* Li3BS3 (Pnma), Si substituting for B, 1 in 4: HSE06 (remark: doubtful) calculated widest gap near the Fermi level 1.999 eV
* KMgBi (P4/nmm), neutral Bi vacancy, 24-atom cell: PBE calculated widest gap near the Fermi level 0.305 eV, calculated gap between filled and empty levels 0.000 eV [experimental value: undoped KMgBi (P4/nmm): band gap = 0.02 eV (single crystal, 5.2 K, scanning tunnelling spectroscopy)]
* triclinic Y2Sc2Si2O9F (P1, #1), close pair: revPBE calculated widest gap near the Fermi level 2.417 eV, calculated gap between filled and empty levels 2.417 eV
* beta-Ga2O3 (C2/m), N substituting for O (site 3 of 3), 1 in 18: PBE+D3 calculated widest gap near the Fermi level 1.295 eV, calculated gap between filled and empty levels 1.295 eV [experimental value: undoped Ga2O3 (beta, monoclinic, C2/m): band gap = 4.6 eV (powder, 300 K, diffuse reflectance)]
* trigonal Ga2BAl3N6 (P31m, #157), neutral oxygen interstitial defect, 36-atom cell: rSCAN calculated widest gap near the Fermi level 3.358 eV, calculated gap between filled and empty levels 3.358 eV
* trigonal Si6CN7 (P-3, #147), far pair: B3LYP (remark: doubtful: a missing or small moment may come from starting with too little spin, or none) calculated widest gap near the Fermi level 3.870 eV, calculated gap between filled and empty levels 0.000 eV, net spin moment of the cell 0.000 μB, largest spin moment on one atom 0.000 μB
* K2PtH4 (I4/mmm), Rb substituting for K, 1 in 8: HSE06@PBE calculated widest gap near the Fermi level 3.797 eV, calculated gap between filled and empty levels 3.797 eV
* tin(IV) sulfide, selenium on the sulfur site in a sheet, 1 in 24: HSE06 calculated widest gap near the Fermi level 2.357 eV, calculated gap between filled and empty levels 2.357 eV
* tetragonal ordered ZnSe0.5Te0.5 (P-4m2, #115): PBE0@PBE calculated widest gap near the Fermi level 2.583 eV, calculated gap between filled and empty levels 2.583 eV [experimental value: ZnSe0.5Te0.5 (alloy, F-43m): band gap = 2.12 eV]
* spinel cadmium aluminum selenide, arsenic on the selenium site, 3.12% As: r2SCANh calculated widest gap near the Fermi level 1.822 eV, calculated gap between filled and empty levels 0.493 eV, net spin moment of the cell 1 μB, largest spin moment on one atom 0.210 μB [experimental value: undoped CdAl2Se4 (I-4): band gap = 3.08 eV (13 K, optical energy gap)]
* cubic rubidium hexachloroplumbate (Fm-3m, #225), zirconium on the lead site, 1 in 4: r2SCAN calculated widest gap near the Fermi level 1.808 eV, calculated gap between filled and empty levels 1.808 eV
* monoclinic ordered GaAs0.75P0.25 (Cm, #8), neutral phosphorus antisite on the arsenic site (site 3 of 3), 32-atom cell: HSE06@PBE calculated widest gap near the Fermi level 1.546 eV, calculated gap between filled and empty levels 1.546 eV [experimental value: GaAs0.75P0.25 (alloy, F-43m): band gap = 1.72 eV (film, photoluminescence)]
* monoclinic Li3Cl2Br (C2/m, #12): HSE06@PBE calculated widest gap near the Fermi level 6.647 eV, calculated gap between filled and empty levels 6.647 eV
* rhombohedral ordered Ge1.5Si1.5N4 (R3, #146), aluminum on the germanium site, 1 in 6: PW91 calculated widest gap near the Fermi level 3.254 eV, calculated gap between filled and empty levels 0.000 eV
* rhombohedral GaBP2 (R3m, #160): PBE calculated widest gap near the Fermi level 0.450 eV, calculated gap between filled and empty levels 0.450 eV
* HfPtS2Se2 (Pm), Sb substituting for Se (next to 2 Hf and 1 Pt), 1 in 8: LAK calculated widest gap near the Fermi level 0.355 eV, calculated gap between filled and empty levels 0.000 eV
* ScTeCl, silicon on the scandium site in a sheet, under +1% of biaxial strain in its plane, 14.3% Si: HSE06 calculated widest gap near the Fermi level 1.581 eV, calculated gap between filled and empty levels 1.581 eV, net spin moment of the cell 1 μB, largest spin moment on one atom 0.240 μB
* Cu2CdSiSe4 (I-4), neutral Cu vacancy (site 2 of 2), 32-atom cell: PBEsol calculated widest gap near the Fermi level 0.682 eV, calculated gap between filled and empty levels 0.000 eV
* CdI2-type magnesium bromide, tellurium on the bromine site, under -0.5% of biaxial strain in the (0001) plane, 1 in 18: HSE06 calculated widest gap near the Fermi level 3.705 eV, calculated gap between filled and empty levels 0.000 eV, net spin moment of the cell 1 μB, largest spin moment on one atom 0.444 μB [experimental value: undoped MgBr2 (P-3m1): band gap = 8.2 eV]
* orthorhombic ordered Sn0.5Si0.5O2 (Cmmm, #65), nitrogen on the oxygen site (4-fold site), under +3% of biaxial strain in the (010) plane ({110} on the underlying tetragonal axes), 3.12% N: HSE06@PBE calculated widest gap near the Fermi level 2.950 eV, calculated gap between filled and empty levels 2.950 eV, net spin moment of the cell 1 μB, largest spin moment on one atom 0.311 μB
* orthorhombic Zr2TiSnN4Cl4 (Fmm2, #42): PBE0 calculated widest gap near the Fermi level 3.067 eV, calculated gap between filled and empty levels 3.067 eV
* monoclinic In2GaAlN4 (indium gallium aluminum nitride) (Pm, #6), neutral gallium monovacancy, 32-atom cell: HSE06+D3(BJ) (remark: doubtful) calculated widest gap near the Fermi level 0.708 eV, calculated gap between filled and empty levels 0.708 eV
* monoclinic MgCdZnO3 (magnesium cadmium zinc oxide) (Cm, #8), lithium on the zinc site, 1 in 6: PBEsol+U calculated widest gap near the Fermi level 1.166 eV, calculated gap between filled and empty levels 0.000 eV
* Ga2Al2GeO8 (C2/m), neutral Ga vacancy, 26-atom cell: PBEsol calculated widest gap near the Fermi level 2.914 eV, calculated gap between filled and empty levels 0.000 eV
* monoclinic ordered Ge0.5Si0.5O2 (Pc, #7): mBJ calculated widest gap near the Fermi level 6.757 eV, calculated gap between filled and empty levels 6.757 eV
* monoclinic ordered GeS0.5Te0.5 (Cm, #8), under -2% of biaxial strain in the (100) plane ({0001} on the underlying hexagonal axes): HSE06 calculated widest gap near the Fermi level 0.476 eV, calculated gap between filled and empty levels 0.476 eV
* monoclinic ordered Si0.5Ge2.5N4 (Cc, #9), neutral silicon antisite on the germanium site (site 1 of 5), 28-atom cell: r2SCAN calculated widest gap near the Fermi level 3.254 eV, calculated gap between filled and empty levels 3.254 eV
* tetragonal zinc phosphide: PBE calculated widest gap near the Fermi level 0.319 eV, calculated gap between filled and empty levels 0.319 eV [experimental value: band gap = 1.5 eV (tetragonal, direct)]
* orthorhombic ordered Ga0.2Al0.8As (Imm2, #44), neutral arsenic monovacancy (next to 2 Al and 2 Ga), 30-atom cell: PBE+D4 calculated widest gap near the Fermi level 0.599 eV, calculated gap between filled and empty levels 0.000 eV
* ilmenite-type zinc metatitanate, neutral oxygen interstitial, 40-atom cell: HSEsol calculated widest gap near the Fermi level 4.477 eV, calculated gap between filled and empty levels 4.477 eV [experimental value: undoped ZnTiO3 (R-3): band gap = 3.06 eV]
* cubic germanium(IV) nitride (I-43d, #220): HSE06 calculated widest gap near the Fermi level 2.976 eV, calculated gap between filled and empty levels 2.976 eV
* calcite-type cobalt(II) carbonate, copper on the cobalt site, 1 in 8: B3LYP (remark: doubtful) calculated widest gap near the Fermi level 2.077 eV, calculated gap between filled and empty levels 2.057 eV, net spin moment of the cell 4 μB, largest spin moment on one atom 2.718 μB